Simulation summary

With LDA, we obtain for L12-ordered Fe3Pt a D(E) averaged from about 0.4 eV below to about 0.4 eV above E_F of 1.390 states/eV per atom, a spin polarization ratio near the Fermi energy of -27.73 % and a maximum spin magnetic moment on a single atom of 2.573 Bohr magnetons. Measurements on it find an ordered moment of 2.7 μB (for Fe).
Calculations on Au(Pt) in Ge1 Pt1 Sc1 in #62 (1 in 8) with PBEsol yield a D(E) averaged from about 0.4 eV below to about 0.4 eV above E_F of 0.421 states/eV per atom.
Calculations on Heusler MnCu2In(110) surface (6.5 Å film) with AM05 yield a spin polarization ratio near the Fermi energy of -38.37 % and a maximum spin magnetic moment on a single atom of 3.806 Bohr magnetons.
Calculations on Mo1 Si2(001) surface in #62 (12.5 Å film) with TASK yield a work function φ of 3.19 eV. When Mo1 Si2 (I4/mmm) is measured, the work function is 4.73 eV.